{"compound": "Fe2PCl", "system": "sheet, -1% uniaxial strain along a shortest lattice vector", "method": "PBE", "electronic density of states near the Fermi level (within about 0.2 eV) [states/eV per atom]": 0.569, "spin polarization near EF [%]": -4.34, "maximum local spin moment [μB]": 2.575, "strain energy per atom [meV per atom]": 0.031, "in-plane uniaxial stress (+ tensile, − compressive) [N/m]": 0.016}
{"compound": "HfSi", "space_group": "Cmmm", "method": "r2SCAN", "lowest optical phonon frequency at Γ (imaginary shown as negative) [cm^-1]": 94.40}
{"compound": "W4Se7Te", "space_group": "P3m1, no. 156", "system": "+1.5% (0001) biaxial strain", "method": "PBE+D3(BJ)", "lattice constant a [angstrom]": 3.356, "c [angstrom]": 25.68, "density [g/cm^3]": 9.386, "mean nearest-neighbour (NN) spacing [angstrom]": 2.563, "minimum distance from Te to its nearest neighbors [angstrom]": 2.712, "maximum first-shell bond length around tellurium [angstrom]": 2.712}
{"compound": "InYAl2N4", "space_group": "P-42m, no. 111", "system": "+1.5% (110) biaxial strain", "method": "PBE", "cell volume per atom [Å^3/atom]": 14}
{"compound": "Al3PAsSb", "space_group": "P3m1", "system": "at 8 GPa", "method": "HSE06@PBE", "calculated lowest direct band-gap energy E_dir [eV]": 1.526}
{"compound": "WReO6", "system": "sheet", "method": "LDA", "remark": "doubtful", "electronic density of states near the Fermi level (within about 0.2 eV) [states/eV per atom]": 0.272}
{"compound": "LiMoSO", "space_group": "R3m", "system": "at 5 GPa", "method": "PBEsol", "lattice constant a [angstrom]": 2.939, "c [angstrom]": 18.02, "density [g/cm^3]": 5.579, "mean nearest-neighbour (NN) spacing [angstrom]": 2.116, "minimum distance from O to its nearest neighbors [angstrom]": 1.952, "maximum first-shell bond length around oxygen [angstrom]": 2.205}
{"compound": "α-cristobalite silica", "space_group": "P41212, no. 92", "method": "PBE", "calculated Eg [eV]": 5.5, "measured": "SiO2 (amorphous): band gap = 9.3 eV (photoconductivity)"}
{"compound": "HoNi2GeSi", "space_group": "P4/nmm, no. 129", "method": "PBE", "formation enthalpy [eV/atom]": -0.8}
{"compound": "MnFe3Ge8", "space_group": "C222, no. 21", "method": "PET-OMat-S (machine-learned potential)", "shear modulus (VRH average) [GPa]": 71.00, "Hill Young's modulus EH [GPa]": 175.1}
{"compound": "GeBi2Sb2Te7", "space_group": "P3m1, no. 156", "method": "rev-vdW-DF2", "cell volume per atom [Å^3/atom]": 32}
{"compound": "GeIn2Te4", "system": "atomically thin sheet, +1.5% in-plane biaxial strain", "method": "r2SCAN", "electron work function [eV]": 5.4}
{"compound": "thallium chloride (TlCl)", "space_group": "Fm-3m, no. 225", "method": "PBE", "calculated lowest direct band-gap energy E_dir [eV]": 2.484, "measured": "TlCl (CsCl structure, Pm-3m): smallest direct gap = 3.41 eV (4.2 K, X6+ to X6-)"}
{"compound": "Na3LiNb4O12", "space_group": "C2, no. 5", "method": "r2SCAN", "cell volume per atom [Å^3/atom]": 13}
{"compound": "LiCrAsCl", "space_group": "P3m1", "method": "TPSS", "total magnetic moment per atom [μ_B/atom]": 0.8}
{"compound": "monoclinic tungsten trioxide", "space_group": "P21/c, no. 14", "method": "PBEsol", "lattice constant a [angstrom]": 7.618, "b-axis lattice constant [angstrom]": 7.499, "c [angstrom]": 7.699, "density [g/cm^3]": 7.002, "mean nearest-neighbour (NN) spacing [angstrom]": 1.809, "lattice angle β of the conventional cell [deg]": 90.38, "measured": "a = 7.297, b = 7.528, c = 7.68 Å (monoclinic, powder, P21/n setting, XRD Rietveld refinement, on the paper's own axes), density = 7.16 g/cm³"}